ZnMnTe2 (Pmmm, orthorhombic), under biaxial strain of +1.5% in the (010) plane; revTPSS; net magnetic moment μ 0.00 Bohr magnetons per atom
GaAlO3 (Pm-3m), on the lattice of InAlO3; MACE-MPA-0 (machine-learned potential); GH 70.01 GPa; Young's modulus (Voigt–Reuss–Hill average) 180.7 GPa; C11 252.5 GPa; C12 89.55 GPa; C44 63.25 GPa; VRH Poisson's ratio 0.291
Sc3InAl2N6 (Cm); DFT-PBEsol; cell volume per atom 13.0 Å^3/atom
Ce3ZrO8 (P4/mmm, tetragonal); SevenNet-l3i5 (machine-learned potential); incompressibility 189 GPa
TiSiC2 (R3m, rhombohedral); DFT (LDA); hole effective mass (harmonic mean over directions) 1.395 m₀
AlBP2 (P3m1, trigonal); PET-OMat-S (machine-learned potential); ΔHf -0.22 eV/atom
ZrSn3S4Se4 (P3m1, trigonal); PBE+D3(BJ); theoretical band gap Eg 0.16 eV
ErCuSn (F-43m); DFT-PBEsol; DOS within ~0.2 eV of EF 2.652 states/eV per atom; mean magnitude of the group velocity on the Fermi surface 0.703 10⁵ m/s; spin polarization around the Fermi energy -90.48 %; highest spin magnetic moment among all atomic sites 2.591 μB
InB2N3 (Cm); HSE03; theoretical minimum direct band gap 3.456 eV
TiHfCN (R3m, rhombohedral), with the lattice vectors of TiTaCN; DFT-r2SCAN; average nearest-neighbor distance ⟨dNN⟩ 2.166 Å; ⟨dNN⟩ (Hf site, 6-fold coordination) 2.218 Å
titanium dioxide (P6422, hexagonal); DFT-PBE; cell volume per atom 20.2 Å^3/atom [measured: TiO2 (P42/mnm): volume 10.41 Å³/atom (diffraction)]
Cu2PN2Br (P-6m2, hexagonal); DFT-PBEsol; cell volume per atom 11.8 Å^3/atom
LiHgP (F-43m, cubic), biaxially strained by +3% in the (111) plane, cell otherwise fixed; DFT-HSE06 (remark: doubtful: the gap is so narrow that the bands may be crossed or inverted); theoretical minimum direct band gap 0.104 eV
RhCuAl2 (Fm-3m, cubic); DFT-PBE; DOS within ~0.2 eV of EF 0.360 states/eV per atom; mean magnitude of the group velocity on the Fermi surface 8.372 10⁵ m/s; GH 49.88 GPa; Young's modulus (Voigt–Reuss–Hill average) 135.2 GPa; C11 180.3 GPa; C12 144.0 GPa
WV3Si2Ge2 (Pm), +3% shear strain between [010] and [100]; DFT-PBEsol; DOS within ~0.2 eV of EF 0.653 states/eV per atom; energy difference ΔE with respect to the unstrained lattice 0.239 meV/atom; shear stress σs 0.190 GPa
ordered RuGe0.25Si0.75 (R3, rhombohedral); DFT (LDA); length of lattice vector a 6.622 Å; cell parameter along the c axis 8.203 Å; density 8.974 g/cc; average nearest-neighbor distance ⟨dNN⟩ 2.384 Å
Ta3Ru5B2 (P4/mbm, tetragonal), ε_[110] = -3.6%, uniaxial; DFT-PBE; cell volume per atom 13.2 Å^3/atom
LaRu2Cd2B (P4/mmm), +4.5% biaxial strain in the (001) plane; PET-MAD-S 1.6 (machine-learned potential); cell volume per atom 19.1 Å^3/atom
NdFe2Ni6Ge3 (C2/c, monoclinic); DFT-PBE; cell volume per atom 13.4 Å^3/atom
SrYGaO4 (I4mm, tetragonal); MACE-MPA-0+D3(BJ) (machine-learned potential) (remark: without LO-TO splitting); highest Γ-point phonon frequency 695 cm-1
PbNi3SnS2 (R-3m), +1.2% biaxial strain in the (0001) plane; RPBE; cell volume per atom 18.5 Å^3/atom
WP2 (Cmc21), -1.2% uniaxial strain along [100]; DFT (LDA); length of lattice vector a 3.096 Å; b-axis lattice constant 11.10 Å; cell parameter along the c axis 4.952 Å; density 9.593 g/cc; average nearest-neighbor distance ⟨dNN⟩ 2.255 Å; distance from tungsten to the closest atom in its first coordination shell 2.455 Å [measured: WP2 (beta, orthorhombic, Cmc21): a = 3.165, c = 4.973 Å (Cmc21 setting, on the paper's own axes); unstrained WP2 (MoP2 type, Cmc21): density 9.17 g/cm³]
L10 CoPt (P4/mmm, tetragonal); DFT-r2SCAN; DOS within ~0.2 eV of EF 0.744 states/eV per atom; mean magnitude of the group velocity on the Fermi surface 4.589 10⁵ m/s; spin polarization around the Fermi energy -60.42 %; highest spin magnetic moment among all atomic sites 2.168 μB [measured: ordered moment 1.7 μB (for Co, on a powder)]
ordered Ge1.5Si1.5N4 (Imm2, orthorhombic), under biaxial strain of -1.5% in the (001) plane; DFT (LDA); hole effective mass (harmonic mean over directions) 0.956 m₀; energy difference ΔE with respect to the unstrained lattice 6.751 meV/atom; ⟨σ∥⟩ (tension positive) -8.280 GPa